Calculated properties

compound; space group; system; method; result; expt.
Ni3Mg2Si Laves phase; -; (20-25) surface plane, no spin; r²SCAN+rVV10; E_vac − E_F 4.00 eV; -
Zn3Pd4Y2; No. 64; (131) surface plane; r2SCAN; γ_surf 1.37 J/m^2; -
MnCa2Si2O7; No. 113; (221) surface plane; r2SCAN; γ_surf 1.11 J/m^2; -
LaSbO4; No. 15; (110) surface plane; r2SCAN; γ_surf 0.98 J/m^2; -
wurtzite ZnTe; P63mc; -; HSE06; mean atomic volume 29.1 Å^3/atom; volume 27.59 Å³/atom (diffraction)
Mn3W3B4; No. 38; double counting: fixed, kelvin: 600; r²SCAN+DMFT at 600 K with a fixed double counting; magnetic-ion character at the poorer band edge in DMFT, set to 0 if gapless or if a wide band determines the gap 0.00 %; -
HfMgLa2O6; No. 148; -; HSE06; net magnetization 0.00 μB/atom; -
GaCo5; No. 12; (310) surface plane; r2SCAN; E_vac − E_F 4.92 eV; -